DFT-HSE06 run on HfSiO4 (P-4m2) finished: theoretical band gap = 3.92 eV [experimental value: HfSiO4 (amorphous): band gap = 6.0 eV]
GW (G0W0 from PBE) run on Ba2ZrTiO6 (Fm-3m), +1.5% equibiaxial strain in (001), other strain components zero finished: theoretical band gap = 3.65 eV [experimental value: unstrained Ba2ZrTiO6 (alloy, Pm-3m): band gap = 3.3 eV (diffuse reflectance)]
PBEsol+D3(BJ) run on anti-CdCl2-type cesium monoxide (R-3m), (0001)-plane biaxial strain: -1.2% finished: theoretical band gap = 1.48 eV [experimental value: unstrained Cs2O (R-3m): band gap = 1.65 eV (powder, 4.2 K, optical absorption)]
HSE06@PBE run on ordered Si0.5Ge2.5N4 (Pm), sheared by +2.25% between the [010] and [001] axes finished: theoretical band gap = 4.03 eV
mBJ run on sphalerite (zinc(II) sulfide) finished: theoretical band gap = 3.80 eV [experimental value: band gap = 3.6 eV (sphalerite)]
DFT-PBE run on ordered HgSe0.5S0.5 (P-4m2), -3.6% equibiaxial strain in (100), other strain components zero finished: theoretical band gap = 0.00 eV
DFT-PBEsol run on YAlN2 (P4/mmm), using the YScN2 cell parameters (remark: doubtful: so small a gap may close between the k-points) finished: theoretical band gap = 0.06 eV
SCAN run on TaNiSi2 (Pmm2), using the HfNiSi2 cell parameters finished: theoretical band gap = 0.00 eV
DFT-PBEsol run on platinum monogermanide (F-43m) finished: theoretical band gap = 0.00 eV [experimental value: PtGe (B31, Pnma): band gap = 0 eV (a metal, no gap)]
DFT-PBE run on BaSnZr2O6 (P4/mmm), on the lattice of SrSnZr2O6 finished: theoretical band gap = 3.18 eV
DFT-PBEsol run on ordered Ge0.75Si1.25C (P3m1) finished: theoretical band gap = 0.00 eV
HSE06@PBE run on Cd6S3Se2Te (Cm), -0.5% uniaxial strain along [001] finished: theoretical band gap = 1.30 eV